At the DFT (PBEsol) level, AgTaO3 (C2/m) (at 3 GPa) shows a volume per atom of 13 Å^3/atom. In experiments on AgTaO3 (R3c) at ambient pressure, the volume is 12.10 Å³/atom (diffraction).
According to PET-OMat-S (machine-learned potential), rhombohedral PuB$_2$C (R$\bar{3}$m) ((10$\bar{1}$0) plane strained biaxially by +1.5%) has a volume per atom of 11 Å^3/atom.
At the r2SCAN+D3(BJ) level, triclinic NbI$_5$ (P$\bar{1}$) (at 6 GPa) shows a volume per atom of 31 Å^3/atom. When NbI5 (P-1) at ambient pressure is measured, the volume is 37.95 Å³/atom (diffraction).
According to DFT (r2SCAN), monoclinic AlBiS$_2$ (P2/c) has a volume per atom of 22 Å^3/atom.
According to MACE-MPA-0 (machine-learned potential), tetragonal Hf$_3$SiO$_8$ (I$\bar{4}$2m) has a volume per atom of 11 Å^3/atom.
According to PET-OMat-S+D3(BJ) (machine-learned potential), ScBi3Se4Te2 (Cm) has a volume per atom of 29 Å^3/atom.
At the DFT (r2SCAN) level, Mg2ScSbO6 (R3) shows a volume per atom of 11 Å^3/atom.
At the DFT (PBEsol) level, Sb2SO5 (Cm) (at 5 GPa) (remark: doubtful: it relaxed to a cell whose proportions differ from the given one's by over 8%) shows a volume per atom of 13 Å^3/atom.
According to DFT (r2SCAN), tetragonal FeCo$_3$Zn$_4$ (P4/mmm) has a volume per atom of 12 Å^3/atom.
According to DFT-LDA, cubic Na$_3$SbSe$_4$ (at 6 GPa) has a volume per atom of 21 Å^3/atom. When Na3SbSe4 (I-43m) at ambient pressure is measured, the volume is 26.38 Å³/atom (diffraction).
According to hybrid DFT (HSE06), orthorhombic PbAu$_2$SiSe$_4$ (I222) has a volume per atom of 28 Å^3/atom.
According to DFT (PBEsol), tetragonal Ti$_5$CuNi$_2$ (I4/mmm) has a volume per atom of 14 Å^3/atom.
According to PET-MAD-S 1.6 (machine-learned potential), Au5Zn3 (P4/mmm) (+1% biaxial strain in the (001) plane) has a volume per atom of 16 Å^3/atom.
At the DFT (r2SCAN) level, trigonal RbLiHfF$_6$ (P312) shows a volume per atom of 17 Å^3/atom.
At the rVV10 level, Hf2ReS3Se3 (Cm, No. 8) shows a volume per atom of 22 Å^3/atom.
At the DFT (r2SCAN) level, La2Y2PtCu3 (Pmm2) (Pmm2 order with 75% unlike pairs) shows a volume per atom of 23 Å^3/atom.
At the DFT (PBEsol) level, In2Al6AsPSb6 (Cm) (-3% biaxial strain in the (001) plane) shows a volume per atom of 27 Å^3/atom.
According to optPBE-vdW, Tl2SnH5F (I4mm) has a volume per atom of 17 Å^3/atom.
According to r2SCAN+D3(BJ), trigonal ordered TiS$_{0.2}$Se$_{1.6}$Te$_{0.2}$ (P3m1) has a volume per atom of 22 Å^3/atom.
According to PET-OMat-S (machine-learned potential), Mn2Co3Zn (P-3m1) has a volume per atom of 11 Å^3/atom.
At the DFT (r2SCAN) level, orthorhombic Zr$_2$Co$_2$Ni (Immm) ((001) plane strained biaxially by -1.6%) shows a volume per atom of 15 Å^3/atom.
According to SevenNet-l3i5+D3(BJ) (machine-learned potential), tetragonal K$_2$MoOCl$_5$ (I4mm) (-2% uniaxial strain parallel to [100]) has a volume per atom of 26 Å^3/atom. As measured, unstrained K2MoOCl5 (Pnma) has a volume of 25.21 Å³/atom (diffraction).
According to vdW-DF-cx, rhombohedral SnSe$_2$ (R$\bar{3}$m) (+3% uniaxial strain parallel to [11$\bar{2}$0]) has a volume per atom of 28 Å^3/atom. As measured, unstrained SnSe2 (P-3m1) has a volume of 25.74 Å³/atom (diffraction).
At the DFT (r2SCAN) level, α-Ti$_3$C$_2$Si ((10$\bar{1}$0) plane strained biaxially by +1%) shows a volume per atom of 12 Å^3/atom. In the lab, unstrained Ti3C2Si (P63/mmc) shows a volume of 11.89 Å³/atom (diffraction).
According to SCAN, Sc3GaAl2N6 (Cm) (-0.8% uniaxial strain along [001]) has a volume per atom of 12 Å^3/atom.
At the rev-vdW-DF2 level, orthorhombic CCl$_2$F$_2$ (Fdd2) shows a volume per atom of 20 Å^3/atom.
According to DFT (r2SCAN), shandite-type Rh$_3$Pb$_2$S$_2$ has a volume per atom of 19 Å^3/atom.
At the DFT (PBEsol) level, cubic LiCu$_3$ZrTe$_4$ (P$\bar{4}$3m) shows a volume per atom of 25 Å^3/atom.
At the DFT (PBEsol) level, tetragonal ordered Mg$_{0.4}$Cd$_{0.2}$Zn$_{0.4}$Se (I$\bar{4}$m2) shows a volume per atom of 25 Å^3/atom.
According to DFT (r2SCAN), rhombohedral Ga$_4$Al$_2$PSb$_5$ (R3) has a volume per atom of 27 Å^3/atom.
At the BEEF-vdW level, monoclinic SrVO$_3$ (P2$_1$/m) shows a volume per atom of 16 Å^3/atom. As measured, SrVO3 (Pm-3m) has a volume of 11.35 Å³/atom (diffraction).
At the DFT (PBEsol) level, orthorhombic TiTaCu$_5$Pt (Pmm2) ((001) plane strained biaxially by -2.4%) shows a volume per atom of 13 Å^3/atom.